orthorhombic LiInSiO$_{4}$ (No. 62) was studied in DFT (r2SCAN), where its volume equals 11 Å³ per atom. When LiInSiO4 (Pnma) is measured, the volume is 11.02 Å³/atom (293 K, diffraction).
Co5Pd (Cmmm) was studied in DFT (r2SCAN), where its volume equals 12 Å³ per atom.
Within r2SCAN+U, monoclinic MgV$_{3}$O$_{4}$F$_{4}$ (No. 6) is found to have a volume of 12 Å³ per atom.
rhombohedral LaNiCuGa (No. 160) was studied in DFT (r2SCAN), where its volume equals 19 Å³ per atom.
Within r2SCAN+U, CaU(PO4)2 (Pnma) is found to have a volume of 12 Å³ per atom. When it is measured, the volume is 12.39 Å³/atom (diffraction).
Within DFT (r2SCAN), Rb2AgYF6 (P21/c) is found to have a volume of 19 Å³ per atom.
Within DFT (r2SCAN), monoclinic Pd$_{8}$AlSe$_{2}$ (No. 12) is found to have a volume of 16 Å³ per atom.
Within DFT (r2SCAN), hexagonal ZrAsH (No. 187) is found to have a volume of 14 Å³ per atom.